Computed values

Ca2NiPtO6 (P-3m1) by PBEsol -> theoretical band gap 0.84 eV
tetragonal Cr₄W₅ (I4/mmm, tetragonal) by r2SCAN -> formation energy 0.20 eV/atom
rhombohedral C₁₂H₁₂CrO₆ (R3, rhombohedral), at 1 GPa by rVV10 (remark: without LO-TO splitting) -> highest zone-center phonon 3166 cm-1
hexagonal Al₂ZnB₆ (P6/mmm, hexagonal), on the lattice of MgAl2B6 by r2SCAN -> mean distance to the nearest neighbour 1.947 Å, mean distance from the Zn site to its 12 nearest neighbours 2.408 Å
LaRhPdSbAs (P4/nmm), -4.5% biaxial strain in the (001) plane, other dimensions held by r2SCAN -> mean distance to the nearest neighbour 2.633 Å, shortest distance from As to its first shell of neighbours 2.401 Å, longest distance from As to its first shell of neighbours 2.401 Å
In3P2Sb (I4/mmm), at 1 GPa by vdW-DF2 -> volume 27.2 Å³/atom
tetragonal Cu₄ScSb₂ (P4₂/mnm, tetragonal) by r2SCAN -> density 7.618 g/cm³, mean distance to the nearest neighbour 2.613 Å, lattice constant a 7.533 Å, lattice constant c 4.169 Å, mean distance from the Sb site to its 6 nearest neighbours 2.601 Å
rhombohedral CaSbS₃ (R3̄, rhombohedral) by rev-vdW-DF2 -> formation energy -0.92 eV/atom
lacunar spinel GaNb₄S₈, at 2 GPa by TM -> theoretical band gap 0.00 eV [experimental value: GaNb4S8 (cubic lacunar spinel, F-43m) at ambient pressure: band gap 0.13 eV (single crystal, 300 K, infrared reflectivity)]
RbK2Cu3P2 (R-3m), +2.25% uniaxial strain along [11-20] by PBE0 -> theoretical band gap 2.79 eV
orthorhombic CoTaTi (Fmmm, orthorhombic), +3% biaxial strain in the (010) plane by r2SCAN -> longest distance from Co to its first shell of neighbours 2.626 Å, strain normal to the (010) plane -3.657 %
tetragonal Bi₄CuPd₃Sr₂ (P4̄m2, tetragonal), -2.4% uniaxial strain along [100] by PBEsol (remark: doubtful) -> energy relative to the unstrained cell 0.867 meV/atom
orthorhombic Mn₃V₆TiZr₂ (Immm, orthorhombic) by HSE06 -> theoretical band gap 0.00 eV
rhombohedral AlGa₇P₄Sb₄ (R3m, rhombohedral), on the lattice of Ga7AlP4As4 by r2SCAN -> mean distance to the nearest neighbour 2.351 Å, mean distance from the Sb site to its 4 nearest neighbours 2.489 Å
orthorhombic Sn₂In₆Ag₂AuCu₅ (Fmm2, orthorhombic), +2.4% biaxial strain in the (010) plane by PBEsol -> volume 19.0 Å³/atom
rhombohedral Mn₂Cl₂BrI (R3m, rhombohedral) by r²SCAN+rVV10 -> formation energy -1.42 eV/atom